crystal	symmetry	system	method	result	experimental value
ZnIrSc<sub>2</sub>	Fm-3m, No. 225	-	HSE06	electronic DOS in a window of about ±0.2 eV centered on the Fermi energy 0.431 states/eV per atom; average Fermi velocity 6.249 10⁵ m/s	-
IrMo<sub>2</sub>	I4/mmm, No. 139	-	LDA	electronic DOS in a window of about ±0.2 eV centered on the Fermi energy 0.578 states/eV per atom; average Fermi velocity 5.487 10⁵ m/s	-
PbSnCd<sub>2</sub>Ge<sub>2</sub>P<sub>2</sub>As<sub>2</sub>	P1, No. 1	-	r2SCAN	electronic DOS in a window of about ±0.2 eV centered on the Fermi energy 0.062 states/eV per atom	-
PtFe	P4/mmm, No. 123	lattice parameters set to TaPt values	r²SCAN-L	electronic DOS in a window of about ±0.2 eV centered on the Fermi energy 0.771 states/eV per atom; average Fermi velocity 4.643 10⁵ m/s; spin polarization near the Fermi level -52.46 %; largest atomic spin magnetic moment 3.216 μB	PtFe (P4/mmm): ordered moment 2.8 μB (for Fe, by neutron diffraction, on a bulk sample)
Hf<sub>2</sub>ScN<sub>3</sub>	P-3m1, No. 164	-	HSE06	electronic DOS in a window of about ±0.2 eV centered on the Fermi energy 0.205 states/eV per atom; arithmetic mean of the Voigt and Reuss shear moduli 183.5 GPa; isotropic Young's modulus in the Voigt–Reuss–Hill (VRH) scheme 445.6 GPa; C<sub>11</sub> 500.6 GPa; C<sub>12</sub> 136.8 GPa; C<sub>13</sub> 144.4 GPa	-
LaPt	P63/mmc	-	rSCAN	electronic DOS in a window of about ±0.2 eV centered on the Fermi energy 0.539 states/eV per atom; average Fermi velocity 5.512 10⁵ m/s	-
NiRu<sub>5</sub>	P-6m2, No. 187	-	r²SCAN+rVV10	electronic DOS in a window of about ±0.2 eV centered on the Fermi energy 0.915 states/eV per atom	-
Al<sub>6</sub>AuLa	P4/mmm, No. 123	-	HSE06	electronic DOS in a window of about ±0.2 eV centered on the Fermi energy 0.212 states/eV per atom	-
V5Ir	Cmmm	-	LDA	electronic DOS in a window of about ±0.2 eV centered on the Fermi energy 0.657 states/eV per atom	-
WV	Fd-3m, No. 227	-	LDA	electronic DOS in a window of about ±0.2 eV centered on the Fermi energy 0.829 states/eV per atom; average Fermi velocity 5.506 10⁵ m/s	-
Zr2Ir	I4/mcm	+4.5% shear strain between [100] and [001]	r²SCAN+SOC	electronic DOS in a window of about ±0.2 eV centered on the Fermi energy 1.029 states/eV per atom; ΔE vs. the undeformed cell 5.435 meV per atom; τ<sub>shear</sub> 1.839 GPa	-
Ti<sub>2</sub>BN	Cmcm, No. 63	shear strain of +2.25% between the [100] and [010] directions	PBEsol	electronic DOS in a window of about ±0.2 eV centered on the Fermi energy 0.352 states/eV per atom; ΔE vs. the undeformed cell 2.143 meV per atom; τ<sub>shear</sub> 3.199 GPa	-
Pb<sub>3</sub>Ge<sub>2</sub>Si	Imm2, No. 44	-	HSE06	electronic DOS in a window of about ±0.2 eV centered on the Fermi energy 0.089 states/eV per atom	-
SnPt<sub>2</sub>AgSr	I-4m2, No. 119	lattice parameters set to SrMgPt<sub>2</sub>Sn values	HSE06	electronic DOS in a window of about ±0.2 eV centered on the Fermi energy 0.389 states/eV per atom	-
SnGaAu<sub>2</sub>Sr	Imm2, No. 44	-	LDA	electronic DOS in a window of about ±0.2 eV centered on the Fermi energy 0.454 states/eV per atom	-
Lu2In	P63/mmc	-	PBEsol	electronic DOS in a window of about ±0.2 eV centered on the Fermi energy 1.135 states/eV per atom	-
AuIrPdTi	I-4m2, No. 119	lattice parameters set to TiPdNiAu values	r2SCAN	electronic DOS in a window of about ±0.2 eV centered on the Fermi energy 0.448 states/eV per atom; average Fermi velocity 4.665 10⁵ m/s; direction-averaged ω<sub>p</sub> 4.693 eV; bare in-plane plasma frequency ω<sub>p</sub>,ab 4.302 eV; c-axis Drude plasma frequency 5.390 eV; ⟨ρλ⟩ (orientational average) 12.81 10⁻¹⁶ Ω m²	-
GaPdO<sub>2</sub>	R-3m, No. 166	-	mBEEF	electronic DOS in a window of about ±0.2 eV centered on the Fermi energy 0.109 states/eV per atom	-
Sc3O	R-3c	-	PBEsol	electronic DOS in a window of about ±0.2 eV centered on the Fermi energy 1.091 states/eV per atom; arithmetic mean of the Voigt and Reuss shear moduli 51.49 GPa; isotropic Young's modulus in the Voigt–Reuss–Hill (VRH) scheme 130.5 GPa; C<sub>11</sub> 156.7 GPa; C<sub>12</sub> 70.99 GPa; C<sub>13</sub> 50.91 GPa	-
Er<sub>2</sub>LaNC<sub>2</sub>	P-3m1, No. 164	-	PBEsol	electronic DOS in a window of about ±0.2 eV centered on the Fermi energy 2.435 states/eV per atom; spin polarization near the Fermi level -67.62 %; largest atomic spin magnetic moment 2.819 μB	-
Bi<sub>2</sub>Cu<sub>2</sub>LaBa	P-3m1, No. 164	-	r2SCAN	electronic DOS in a window of about ±0.2 eV centered on the Fermi energy 0.459 states/eV per atom	-
Ti<sub>5</sub>S<sub>4</sub>	I4/m, No. 87	-	vdW-DF3-opt1	electronic DOS in a window of about ±0.2 eV centered on the Fermi energy 0.772 states/eV per atom	-
PtRhCuAl3	Pmm2	-	HISS	electronic DOS in a window of about ±0.2 eV centered on the Fermi energy 0.317 states/eV per atom	-
InAgZr<sub>2</sub>	Cmmm, No. 65	lattice parameters set to Zr<sub>2</sub>ZnIn values	AM05	electronic DOS in a window of about ±0.2 eV centered on the Fermi energy 1.009 states/eV per atom; average Fermi velocity 3.805 10⁵ m/s	-
Si<sub>2</sub>Te<sub>3</sub>	R-3m, No. 166	lattice parameters set to Ge<sub>2</sub>Te<sub>3</sub> values	r2SCAN	electronic DOS in a window of about ±0.2 eV centered on the Fermi energy 0.431 states/eV per atom	-
Hf3CO2	I4/mmm	-	BEEF-vdW	electronic DOS in a window of about ±0.2 eV centered on the Fermi energy 0.373 states/eV per atom	-
HfNbCSi	Pmn21	-	optB88-vdW	electronic DOS in a window of about ±0.2 eV centered on the Fermi energy 0.514 states/eV per atom	-
Ba<sub>2</sub>Sb	Fm-3m, No. 225	lattice parameters set to Ba<sub>2</sub>As values	rev-vdW-DF2	electronic DOS in a window of about ±0.2 eV centered on the Fermi energy 0.825 states/eV per atom; average Fermi velocity 3.244 10⁵ m/s	-
Ti6ZnSn	Pm-3	-	HSE06	electronic DOS in a window of about ±0.2 eV centered on the Fermi energy 0.763 states/eV per atom; arithmetic mean of the Voigt and Reuss shear moduli 68.62 GPa; isotropic Young's modulus in the Voigt–Reuss–Hill (VRH) scheme 173.4 GPa; C<sub>11</sub> 220.6 GPa; C<sub>12</sub> 72.91 GPa; C<sub>44</sub> 65.33 GPa	-
Rh<sub>6</sub>WV	P4/mmm, No. 123	-	PBEsol+SOC	electronic DOS in a window of about ±0.2 eV centered on the Fermi energy 0.691 states/eV per atom	-
ordered ZrS<sub>1.5</sub>Te<sub>0.5</sub>	Pm, No. 6	-	optB88-vdW	electronic DOS in a window of about ±0.2 eV centered on the Fermi energy 0.121 states/eV per atom	-
SnAu<sub>2</sub>Sb	R-3m, No. 166	+1.5% biaxial strain parallel to (11-20), zero out-of-plane strain	optB88-vdW	electronic DOS in a window of about ±0.2 eV centered on the Fermi energy 0.512 states/eV per atom; average Fermi velocity 9.287 10⁵ m/s; ΔE vs. the undeformed cell 5.050 meV per atom; mean in-plane stress (negative in compression) 2.015 GPa	-